revTPSS predicts that HfGeO4 (P-421m, tetragonal) ((001) plane strained biaxially by -1.2%) has an atomic volume of 11 Å³ per atom. In the lab, unstrained HfGeO4 (I41/a) shows a volume of 10.34 Å³/atom (diffraction).
rev-vdW-DF2 gives GeMoS4 (Imma, orthorhombic) a D(E) averaged from about 0.4 eV below to about 0.4 eV above EF of 0.449 states/eV per atom.
rev-vdW-DF2 predicts that hexagonal BN ((0001) plane strained biaxially by -3%) has a lattice parameter a of 2.436 angstrom, a c lattice constant of 6.551 angstrom, a ρ of 2.447 g/cm^3, an average nearest-neighbor distance of 1.407 angstrom, a shortest bond length from B to its first coordination sphere of 1.407 angstrom and a longest center-to-vertex distance in the B coordination polyhedron of 1.407 angstrom. Measurements on unstrained BN (graphite-like, P63/mmc) find a density of 2.25 g/cm³ (crystal specific gravity). Measurements on unstrained BN (hexagonal (h-BN), P63/mmc) find a = 2.504, c = 6.661 Å.
GGA-PBE gives Ta2O5 (Cm, monoclinic) (+1.6% strain applied along the [001] axis) an atomic volume of 13 Å³ per atom. Experimentally, unstrained Ta2O5 (Pmmm) has a volume of 12.73 Å³/atom (diffraction).